{"compound": "rhombohedral BaHgO2 (11-20)", "space_group": "R-3m, rhombohedral", "system": "8.4 Å film", "method": "PBEsol+D3(BJ)", "surface energy per unit area [J m⁻²]": 0.70}
{"compound": "hexagonal InTe", "space_group": "P6_3/mmc, hexagonal", "system": "freestanding sheet, 3 layers", "method": "PBE+D3(BJ)", "cleaving energy [J m⁻²]": 0.30}
{"compound": "TiWC", "space_group": "P3m1", "system": "(11-20) surface, 6.0 Å film", "method": "PBE", "electronic density of states near the Fermi level (within about 0.2 eV) [states/eV per atom]": 0.868}
{"compound": "PbSiAsSb", "space_group": "R3m", "system": "sheet, 2 layers", "method": "MS2", "remark": "doubtful", "electron work function [eV]": 5.05}
{"compound": "monoclinic TiSi2O6", "space_group": "C2, monoclinic", "system": "fluorine atom occupying an oxygen lattice site (F_O) (site 3 of 3), 1 in 24", "method": "PBE", "total spin magnetic moment of the cell [Bohr magnetons]": 1}
{"compound": "graphite (C)", "space_group": "P6_3/mmc, hexagonal", "system": "freestanding sheet, 4 layers", "method": "LDA", "remark": "doubtful", "electron work function [eV]": 4.59, "lab value": "C (graphene monolayer, P63/mmc): work function 4.4 eV (monolayer, UPS)"}
{"compound": "orthorhombic ordered InSe0.5S0.5 (100)", "space_group": "Pmn2_1, orthorhombic", "system": "8.1 Å film", "method": "HSE06@PBE", "IP [eV]": 5.79}
{"compound": "Sc2InAl2N5", "space_group": "R3m", "method": "LDA", "C13 [GPa]": 103.7, "C33 [GPa]": 488.2, "C44 [GPa]": 129.1, "ν_VRH": 0.241}